Calculated properties

At the PET-MAD corrected by r²SCAN level, CsAlTiO4 (space group F-43m) (temperature: 1200) shows a mean linear thermal expansion coefficient from 300 to 1200 K by molecular dynamics with a DFT-corrected potential of 0.8 ×10⁻⁶ K⁻¹, a thermal expansion anisotropy (max − min over the cell axes) from 300 K to 1200 K in MD with a DFT-corrected potential of 0.0 ×10⁻⁶ K⁻¹ and an unsigned secant linear expansion coefficient α from 300 K to 1200 K of 0.8 ×10⁻⁶ K⁻¹.

At the HSE06 hybrid DFT level, Na2H2F3(HF2) (space group Amm2) shows a computed E_gap of 9.14 eV.

According to HSEsol, Li2CuP (space group P6_3/mmc, #194) has a magnetic moment of 0.00 μB per atom.

According to HSE06+D3, Rb3Fe2Cl9 (space group P6_3mc, #186) has a maximum local magnetic moment of 4.01 Bohr magnetons, a J_s of 0.00 T and a min(E_non-FM) − E_FM of -64 meV per magnetic atom.

According to an independent-particle absorption spectrum (r²SCAN, shifted to HSE06's gap), Na2ZrWN4 (space group I-4, #82) (gap: HSE06, wavelength: 589, thickness: 500) has an Abbe value of 13.7.

At the r²SCAN+rVV10 level, TlPF6 (space group R-3m, #166) shows a computed E_gap of 6.46 eV.

According to DFT (PBEsol), RbLu2TaO6 (space group P21) has a Debye sound velocity of 3.21 km s⁻¹, a fastest elastic wave speed in any crystal direction of 5.33 km s⁻¹, a slowest speed of sound in any crystal direction of 2.68 km s⁻¹, a polycrystalline acoustic impedance of 46.6 MRayl and a minimum lattice thermal conductivity at room temperature (Cahill model) of 0.97 W/m-K.

At the HSE06 hybrid DFT level, NaBiO2 (space group Cc, #9) shows a computed E_gap of 2.03 eV.

At the r2SCAN meta-GGA level, Ba3Al4Si2 (space group Cmcm, #63) (without spin polarization) shows a calculated density of 3.65 g/cc, a cohesive energy of the solid of 3.73 eV/atom and a density of states at the Fermi energy of 0.49 per eV per atom.

According to r2SCAN meta-GGA, Li3Ge2Si4N9 (space group P1) has a formation energy from the elements of -1.02 eV/atom.

According to DFT (PBE), Fe2CoZnC (space group P4/mmm, #123) has a formation energy from the elements of 0.00 eV/atom.

At the r²SCAN+rVV10 level, LuSCl (space group P6_3mc, #186) shows a magnetic moment of 0.00 μB per atom.

According to r2SCAN meta-GGA, Zn3As2 (space group P42/nmc) has a r2SCAN-calculated ε_inf of 16.16.

At the r2SCAN meta-GGA level, Tb2SnS5 (space group Pbam, #55) shows a formation energy from the elements of -1.68 eV/atom.

At the DFT (PBE) level, LiClO4 (space group F-43m) shows a computed E_gap of 4.43 eV.

At the r²SCAN+U with independent particles and HSE06's gap level, MgMn2O4 (space group I4_1/amd, #141) (gap: HSE06, wavelength: 589, thickness: 500) shows an electronic contribution to the relative permittivity at the independent-particle level of 4.05.

At the DFT (PBE) level, GeTa2O6 (space group C2/c, #15) shows a formation energy from the elements of -2.47 eV/atom.

At the DFT (PBE) level, La2Os2CuBr (space group P-3m1, #164) shows a mean atomic volume of 27.1 Å3/atom.

According to PBE force theorem, Monte Carlo, schreibersite (Fe3P) (transition: Curie) has a T_C (magnetic force theorem) of 874 K. In experiments on it, the Curie temperature is 440 °C.

At the r2SCAN meta-GGA level, LiFeNi2Sb2 (space group I-42d, #122) shows a calculated density of 7.13 g/cc, an energy above the lowest-energy combination of other phases of 38 meV per atom, a cohesive energy of the solid of 3.72 eV/atom and a density of states at the Fermi energy of 0.37 per eV per atom.

According to G0W0@r²SCAN, K3As7 (space group R3, #146) (start: r²SCAN) has a min. E_g^dir (G0W0, r2SCAN start) of 2.74 eV and an E_g,dir − E_g (G0W0 on r2SCAN) of 0.06 eV.

According to r2SCAN meta-GGA, CsMn4N3 (space group P4/mmm, #123) has a formation energy from the elements of -0.35 eV/atom.

According to r²SCAN+rVV10, Au2InGaSe4 (space group I222, #23) has a calculated density of 7.37 g/cc, an energy above the lowest-energy combination of other phases of 11 meV per atom and a cohesive energy of the solid of 3.46 eV/atom.

At the r²SCAN+rVV10 level, LiF (space group Amm2, #38) shows a magnetic moment of 0.00 μB per atom.

At the optB86b-vdW level, ilmenite-type AgSbO3 shows a calculated density of 6.60 g/cc and an energy above the lowest-energy combination of other phases of 10 meV per atom.

According to r²SCAN+rVV10, NaOH (space group Ama2, #40) has a bulk modulus of elasticity of 47 GPa, a shear elastic modulus of 31 GPa and a Young's modulus of elasticity of 77 GPa.

According to HSE06 hybrid DFT, Al2W3O12 (space group Pbcn) has a mean atomic volume of 15.6 Å3/atom.

At the r2SCAN meta-GGA level, LiEu2MgH6 (space group P4/mmm, #123) shows a bulk modulus K of 48 GPa.

At the DFT (PBEsol) level, YB4 (space group P4/mbm, #127) (compare: elements) shows a PBEsol equilibrium volume of 9.95 Å3/atom and an E_form at the PBEsol level of -0.625 eV/atom. In the lab, it shows a volume of 10.16 Å³/atom (diffraction) and a formation enthalpy of -261.7 kJ/mol (UB4 type, 298 K, reaction calorimetry with Pt).

According to r2SCAN meta-GGA, CaMnSn (space group P4/nmm, #129) has a magnetic moment of 0.00 μB per atom.

According to DFT-LDA, Mg8Zr2As3Se7 (space group P-6m2, #187) has a calculated density of 4.88 g/cc and a density of states at the Fermi energy of 0.32 per eV per atom.

At the r2SCAN meta-GGA level, Tm2Ir3Cu (space group Cm, #8) shows a mean atomic volume of 16.9 Å3/atom.